Calculated properties

| compound | symmetry | system | method | remark | result | observed |
|---|---|---|---|---|---|---|
| GaInSeTe | No. 160 | sheet, layer count 2 | r2SCAN+D3(BJ) | doubtful | electron affinity 4.52 eV | - |
| CdSr5O6 | No. 47 | - | DFT (PBEsol) | - | formation energy -2.53 eV/atom | - |
| SnCu2Ag | No. 31 | - | DFT (PBEsol) | - | density of states within about 0.2 eV of the Fermi level 0.286 states/eV per atom | - |
| ε-gallium telluride | - | - | DFT-LDA | - | volume 29.3 Å³/atom | GaTe (C2/m): volume = 29.94 Å³/atom (diffraction) |
| orthorhombic indium monosulfide | - | neutral sulfur interstitial, In-rich case, periodic cell with 32 atoms | DFT (PBEsol) | - | formation energy 2.09 eV | - |
| TiPtSi2 | Pmn21 | - | DFT (PBEsol) | doubtful: it includes the strain energy of another functional's geometry | formation energy -0.65 eV/atom | - |
| SC16 aluminum arsenide | - | neutral arsenic-on-aluminum antisite defect, Al-rich case, periodic cell with 32 atoms | r2SCAN meta-GGA | doubtful: it includes the strain energy of another functional's geometry | formation energy 2.62 eV | - |
| Ni4ZrSrP4 | No. 12 | neutral missing phosphorus atom (site 1 of 2), 30 atoms/cell | DFT (PBEsol) | - | mean outward shift of the defect site's first shell of neighbours 0.100 Å; largest shift of a host atom 0.366 Å | - |
| InTeI | P21/c | sheet, 1 layer | r2SCAN+rVV10 | - | ionization potential 6.08 eV | - |
| CdZn2Sb2P4 | No. 111 | - | DFT (PBE) | - | density of states within about 0.4 eV of the Fermi level 0.219 states/eV per atom | - |
| TlMoCs2F6 | No. 225 | (110)-oriented surface, thickness t = 13.5 Å | r2SCAN+D3(BJ) | - | largest spin moment on one atom 1.690 μB | - |
| Sn4PbSeTe4 | No. 107 | (110)-oriented surface, thickness t = 6.4 Å | r2SCAN meta-GGA | - | calculated smallest direct gap 0.746 eV | - |
| AlGaPSb | No. 160 | (11-20)-oriented surface, thickness t = 4.1 Å | HSE06@PBE | - | electron affinity 3.39 eV | - |
| WSeTe | No. 186 | - | rev-vdW-DF2 | - | hole mass (harmonic mean over directions) 1.034 m_e | - |
| wurtzite zinc oxide | No. 186 | (10-10)-oriented surface, thickness t = 14.2 Å | DFT (PBE) | - | electron affinity 5.00 eV | electron affinity = 4.6 eV (single crystal, (10-10) face, sputtered and annealed, extrapolated to time zero after annealing, ARUPS) |
| Al4InSb5 | No. 8 | silicon replacing antimony (site 2 of 5), 1 out of 15 | vdW-DF | doubtful: it includes the strain energy of another functional's geometry | substitution energy 1.04 eV | - |